First-principles data

formula; space group; system; functional; remark; result; lab value
ordered In0.4Ga0.4Al0.2Sb; Imm2; -; PET-OMAD-S+D3(BJ) (machine-learned potential); -; elastic-constant Debye temperature T_D 216.7 K; -
Mg1 O6 Sr5; C2/m; +3% biaxial strain in the (100) plane, other dimensions held; DFT (r2SCAN); -; "frequency of the lowest Γ-point optical mode (negative values denote imaginary frequencies) -144.2 cm⁻¹; orientationally averaged electronic relative permittivity ε_r,∞ 3.527; isotropically averaged refractive index n(λ → ∞) 1.878"; -
C1 Cu1 Ta1 Ti1; R3m; on the lattice of TiTaAuC; DFT (PBEsol); doubtful: a control may not isolate what it is meant to, or may not be quite as described; "basal-plane resistivity due to electron-phonon scattering at room temperature 92.03 μΩ cm; 300 K lattice-scattering resistivity along c 160.6 μΩ cm; electron-phonon interaction constant lambda 0.525; electron mean free path at room temperature 3.952 nm"; -
Ag3 F1 O4 S1; P-43m; -; DFT (PBEsol); -; average electron effective mass 0.41 m_0; -
Hf1 O4 Sn1; I-4m2; -; r2SCAN+D3(BJ); -; total (electronic + ionic) dielectric constant 10.0; -
Mg1 Nb2 O6; Amm2; -; DFT (PBEsol); without LO-TO splitting; highest phonon wavenumber at q = 0 (without LO–TO splitting) 971 cm⁻¹; Mg1 Nb2 O6 (Pbcn): highest zone-centre phonon = 906.8 cm⁻¹ (powder, doped, Raman)
Ni1 Pd1 Te4; P2/m; +6.75% shear strain between [001] and [010]; DFT (LDA); -; "density of states N(E) averaged over approximately E_F ± 0.2 eV 0.465 states/eV per atom; total energy per atom referenced to zero strain 14.96 meV/atom; shear stress component 3.092 GPa"; -
C40 VSi2; P6222; -; rSCAN; doubtful: it includes the strain energy of another functional's geometry; E − E(P6422) -0.01 meV/atom; -
Bi1 Na2 O6 Ta1; R3; at 4 GPa; DFT (r2SCAN); -; "a-axis lattice constant 5.525 Å; c-axis length 13.67 Å; mass density 7.329 g/cm^3; nearest-neighbor distance averaged over all atoms 2.040 Å; minimum first-shell coordination distance d_min of O 1.954 Å; longest O–neighbour distance in the first coordination sphere 2.290 Å"; -
ε-Ag3Sn; Pmmn; +2% biaxial strain in the (001) plane, other dimensions held; DFT (PBEsol); without LO-TO splitting; highest phonon wavenumber at q = 0 (without LO–TO splitting) 143 cm⁻¹; -
Br4 Co3 F4 Ni1; Cm; -; DFT (r2SCAN); -; largest atomic spin magnetic moment 2.609 μ_B; -
PtRu3; Pm-3m; -; DFT (r2SCAN); -; "mass density 14.88 g/cm^3; nearest-neighbor distance averaged over all atoms 2.699 Å; a-axis lattice constant 3.817 Å; average distance from the Ru site to its 12 nearest neighbors 2.699 Å"; -